With RPA on RPBE's orbitals, for r²SCAN+rVV10's lowest face, we obtain for trigonal Ca2Tl3InN (space group P3m1) a RPA surface energy of 0.49 J m⁻².
With r²SCAN, we obtain for orthorhombic Sc2ZrTaOs3Ir (space group Pmm2) a net spin moment of 0.0 μB per atom.
With a calculation of Ce³⁺'s light (r²SCAN+U ΔSCF and a learned potential's force constants), we obtain for monoclinic Ca2Al2SiO7 (C2AS) (space group P21) a width of each of the two Ce³⁺ emission bands at 300 K of 253 meV.
With r²SCAN, we obtain for the (211) face of tetragonal Fe4Co5 (space group I4/mmm) a surface energy of 2.8 J m⁻².
When BeO (P63mc) is measured, the bulk modulus is 224.4 GPa (hexagonal, from single-crystal elastic constants). With r²SCAN+U, we obtain for wurtzite beryllium oxide (space group P63mc) a B0 of 225 GPa.
Calculations on orthorhombic Al3BC (space group Ibca) with r²SCAN yield a volume per atom of 12 Å3/atom.
With r²SCAN, we obtain for trigonal Mg5Zn4O9 (space group P-3m1) a hydrogenic donor binding energy of 26.25 meV, an effective Bohr radius of a hydrogenic donor of 18.2 Å and a static permittivity εs in the screened Coulomb potential of a point charge of 14.9.
Calculations on hexagonal ZrPtIn (space group P-62c) with r²SCAN yield a volumetric mass density of 11.38 g/cm3, an E_compound − E_competing phases of -28 meV/atom, an atomization energy per atom of 5.52 eV/atom and a DOS at EF of 0.35 per eV per atom.
Calculations on Ba2Zn(BO3)2 (space group C2/m) with r²SCAN yield a hydrogenic donor binding energy of 62.61 meV, an effective Bohr radius of a hydrogenic donor of 8.8 Å and a static permittivity εs in the screened Coulomb potential of a point charge of 13.4.
Calculations on hexagonal ordered Ta0.5Nb0.5N (space group P-6m2) (face: (0 0 1)) with r²SCAN yield a γ_(001) for the most stable termination of 3.45 J m⁻² and a work function of the most stable (001) termination of 5.51 eV.
Calculations on tetragonal YFe4Ge2 (space group P42/mnm) with r²SCAN yield a volume per atom of 15 Å3/atom.
Calculations on tetragonal Zr2Ge2SbTe (space group P4/nmm) with r²SCAN+rVV10 yield a computed energy gap of 0.0 eV.